First-principles data

When a neutral Ag-on-Bi antisite defect (AgBi) in BiAgLa₂ (P4/mmm, #123) (32-site supercell, all Δμ = 0 relative to the elemental phases) is calculated with MS0 (remark: doubtful: it includes the strain energy of another functional's geometry), the defect formation energy is 1.66 eV.
When Pb replacing Sn (PbSn) in SnZnIrSr (R3m, #160) (sublattice concentration 1/8) is calculated with PET-OMAD-S (machine-learned potential), the substitution energy is 0.65 eV.
When a PdTiP(001) slab (Pnma, #62) (7.3 Å thick film) is calculated with MS-B86bl, the density of states within about 0.2 eV of the Fermi level is 0.823 states/eV per atom.
When Co replacing Al (CoAl) in Al₆Ge₅ (R3̄c, #167) (sublattice concentration 1/24) is calculated with DFT-HSE06, the substitution energy is 2.02 eV.
When the (110) surface of CaY2Se4 (Imma) (8.7 Å film) is calculated with DFT-HSE06, the calculated band gap is 2.53 eV.
We ran TM on Ag replacing Rh (AgRh) in Rh₂ScSi₂ (I4/mmm, #139) (sublattice concentration 1/10) (remark: doubtful: it includes the strain energy of another functional's geometry) and found that its substitution energy is 2.39 eV.
We ran HISS on Bi replacing Ag (BiAg) in alpha-GaAgO₂ (R3̄m, #166) (sublattice concentration 1/13) and found that its calculated gap between filled and empty levels is 1.215 eV, its net spin moment of the cell is 2 μB and its largest spin moment on one atom is 0.278 μB.
When Pd₄Nb (I4/m, #87) is calculated with DFT-HSE06, the density of states within about 0.2 eV of the Fermi level is 0.531 states/eV per atom.
We ran r2SCAN+SOC on a neutral missing Ti atom (VTi) (next to 8 Cu and 4 Ti) in Cu₄AgTi₃ (Pmm2, #25) (32-atom host supercell) and found that its density of states within about 0.4 eV of the Fermi level is 0.801 states/eV per atom.
When Ag₇Au₃ (C2/m, #12) is calculated with DFT-PBEsol, the lowest optical phonon at the zone centre (negative if imaginary) is 56.98 cm⁻¹.
When a Zn₂Hf₃(101) slab (P4/mmm, #123) (9.5 Å thick film) is calculated with DFT-HSE06, the calculated band gap is 0.00 eV.
We ran DFT-HSE06 on Hf replacing Zr (HfZr) in FeMnZrP₂ (I4̄m2, #119) (sublattice concentration 1/5) and found that its density of states within about 0.4 eV of the Fermi level is 0.297 states/eV per atom.
When a WTa₂ZrC₄(100) slab (I4̄m2, #119) (6.7 Å thick film) is calculated with DFT-PBEsol, the surface energy is 1.67 J/m².
We ran DFT-HSE06 on an InCu₃Se₄(100) slab (I4̄2m, #121) (14.0 Å thick film) and found that its calculated band gap is 0.00 eV.
When Sn₂In₃IrLa₃ (P6̄2m, #189) is calculated with DFT-r2SCAN, the lattice constant a is 7.778 Å and the lattice constant c is 4.607 Å.
When Cd₂BaLi₂Ge₂ (R3̄m, #166) is calculated with DFT-r2SCAN, the lattice constant a is 4.597 Å and the lattice constant c is 26.25 Å. Experimentally, Cd2BaLi2Ge2 (R-3m) has a = 4.593, c = 26.119 Å (single crystal, 200 K, single-crystal X-ray diffraction).
We ran optB88-vdW on a HfSc₄Mg₃(110) slab (P4/mmm, #123) (11.4 Å thick film) and found that its density of states within about 0.2 eV of the Fermi level is 1.390 states/eV per atom.
We ran DFT-HSE06 on an AuPd₂La(001) slab (Pmma, #51) (20.5 Å thick film) and found that its work function is 3.79 eV.
We ran DFT-HSE06 on PdNi₂Si₄ (Cm, #8) and found that its calculated band gap is 0.00 eV.
We ran r2SCAN+rVV10 on a PbMgSe₂(112̄0) slab (R3m, #160) (8.0 Å thick film) and found that its electron affinity is 3.02 eV.
When the (001) surface of ScSe2 (C2/m) (5.2 Å film) is calculated with HISS, the calculated smallest direct gap is 2.509 eV.
We ran BEEF-vdW on a neutral Zr-on-Fe antisite in FeZrAs2 (P4/nmm) (32-atom cell, from the pure elements) (remark: doubtful: it includes the strain energy of another functional's geometry) and found that its defect formation energy is 1.38 eV.
We ran DFT-PBEsol on a Rb₂Cs₂OAt₂(100) slab (I4/mmm, #139) (14.2 Å thick film) and found that its electron affinity is 1.95 eV.
We ran PET-MAD-S 1.6 (machine-learned potential) on a CuSrGe(001) slab (P2₁3, #198) (6.5 Å thick film) and found that its surface energy is 0.84 J/m².
We ran BLYP on Ga replacing Sn (GaSn) in Sn₂MnHf₆ (P6̄2m, #189) (sublattice concentration 1/6) and found that its density of states within about 0.4 eV of the Fermi level is 0.924 states/eV per atom.
When an IrMoZrHf(110) slab (F4̄3m, #216) (11.5 Å thick film) is calculated with MACE-MPA-0 (machine-learned potential), the surface energy is 2.19 J/m².
When a CoCu₂Br₄(101) slab (I4̄2m, #121) (14.8 Å thick film) is calculated with PBEsol+DMFT, the largest lasting moment of a d shell in the paramagnet is 2.903 μB and the largest instantaneous moment of a d shell is 2.923 μB.
We ran HISS+SOC on MoLuO₄Cl (P1̄, #2) and found that its calculated smallest direct gap is 5.131 eV.
We ran DFT-PBEsol on a Mn₂PbO₆(112̄0) slab (P3̄1m, #162) (4.9 Å thick film) (remark: not the ground state) and found that its calculated band gap is 0.25 eV.
When a neutral missing Ga atom (VGa) in Ga₂AgRh₂ (P4/mbm, #127) (30-atom host supercell) is calculated with DFT-r2SCAN, the density of states within about 0.4 eV of the Fermi level is 0.418 states/eV per atom.
We ran DFT-HSE06 on Ni₄PdIrGe₄Si₂ (I4mm, #107) and found that its calculated band gap is 0.00 eV.
We ran MACE-MPA-0 (machine-learned potential) on CoBaF₆ (R3̄m, #166) and found that its volume is 15.2 Å³ per atom.